First-principles data

Formula; Symmetry; System; Method; Remark; Result; lab value
rhombohedral CaSc2MoO6; R3; N_O (4-fold site), 1 of 24 replaced; DFT-PBEsol; -; net magnetic moment of the simulation cell (spin only) 7 μB; -
tetragonal Sc2RuPd; P4/mmm; (110) surface, slab thickness = 4.6 Å; v2-sregTM; -; DOS within ~0.2 eV of EF 0.532 states/eV per atom; -
α-Sn; -; Mo_Sn, 1 of 32 replaced; MS0; doubtful; spin polarization near the Fermi level 19.35 %; -
trigonal CdAt2; P-3m1; 2D slab, N = 3 layers; DFT-PBEsol; -; theoretical Eg^dir 1.521 eV; -
WCo3Ni4; I4/mmm; Fe substituting for Co (next to 4 Co and 8 Ni), 1 in 12; DFT-r2SCAN; -; "cell length a 3.490 Å; c 14.73 Å; avg. dopant–NN distance (12 neighbors) 2.517 Å; atomic volume change ΔΩ/Ω0 0.294 %"; -
trigonal TaPt3S4Se4; P3m1; V_Pt[0] (site 1 of 3), vs. pure elements, 36 atoms/cell; r2SCAN+D3(BJ); -; defect formation enthalpy ΔHf 4.14 eV; -
hexagonal BaNiO3; P63mc; Re_Ni, 1 of 6 replaced; PBEsol+DMFT; -; "largest persistent d-electron local moment in the paramagnet 1.578 μB; largest instantaneous d-electron local moment 1.726 μB"; -
FeNi4Al3; Cmmm; -; DFT-r2SCAN; not the ground state; magnetic moment per atom 0.49 μB per atom; -
Mg2Cd2SeTe3; R3m; -; r2SCAN+rVV10; -; "theoretical largest Eg near the Fermi energy 1.153 eV; theoretical highest occupied to lowest unoccupied eigenvalue gap 1.153 eV"; -
Ta5Si3; Fmmm; Sb substituting for Ta (4-fold site), 1 in 20; PET-OMat-S (machine-learned potential); -; substitution energy E_sub 4.71 eV; -
orthorhombic Cu2Zn3; Fdd2; -; DFT-HSE06; -; theoretical VBM–CBM gap 0.00 eV; -
BaAl2S4; -; (100)-cut slab, ~8 Å thick, indexed on the ordered crystal's axes; vdW-DF-cx; -; theoretical VBM–CBM gap 3.48 eV; -
tetragonal BaPtGa3; I4mm; (100) surface, slab thickness = 13.4 Å; r2SCAN+D3(BJ)+SOC; -; DOS within ~0.2 eV of EF 0.552 states/eV per atom; -
tetragonal Ba3InS4Cl; I4/mcm; V_In[0], 36-site supercell; EV93; -; "net magnetic moment of the simulation cell (spin only) 1.036 μB; maximum spin magnetic moment on a single atom 0.278 μB"; -
tetragonal CaZn11; I41/amd; V_Zn[0] (site 3 of 3), 24-site supercell; AM05; -; DOS within ~0.4 eV of EF 0.245 states/eV per atom; -
rhombohedral RuTlF6; R-3m; (11-20) surface, slab thickness = 3.8 Å; DFT-HSE06; -; maximum spin magnetic moment on a single atom 2.276 μB; -
Nb3Au2; I4/mmm; Ru substituting for Nb (next to 2 Au and 12 Nb), 1 in 15; rev-vdW-DF2; doubtful: it includes the strain energy of another functional's geometry; substitution energy E_sub 0.21 eV; -
PtS; P42/mmc; Re substituting for Pt, 1 in 16; DFT-PBEsol; -; "net magnetic moment of the simulation cell (spin only) 3 μB; maximum spin magnetic moment on a single atom 1.451 μB"; -
Fe3Ir; Fm-3m; neutral Fe-on-Ir antisite, 32-atom cell; PBEsol+DMFT; -; "largest persistent d-electron local moment in the paramagnet 2.439 μB; largest instantaneous d-electron local moment 2.707 μB"; -
hexagonal TaNb3C2N2; P-6m2; (11-20) surface, slab thickness = 4.5 Å; optB88-vdW; doubtful: it includes the strain energy of another functional's geometry; E_surf 3.13 J m⁻²; -
tetragonal CaZnGa3; I-4m2; -; DFT-PBEsol; -; bulk modulus 64 GPa; -
TiPd3Zn2; P4/mmm; (110) surface, 8.1 Å film; DFT-HSE06; -; theoretical VBM–CBM gap 0.00 eV; -
rhombohedral V2GaC; R-3m; (11-20) surface, slab thickness = 5.8 Å; BLYP; -; work function 3.38 eV; -
CdI2-type HfS2; -; 2D slab, N = 2 layers; r2SCAN+D3(BJ); -; theoretical VBM–CBM gap 1.59 eV; HfS2 (P-3m1): band gap = 2.06 eV (an indirect gap, at 20 K, by optical transmittance and thermoreflectance, on a single crystal)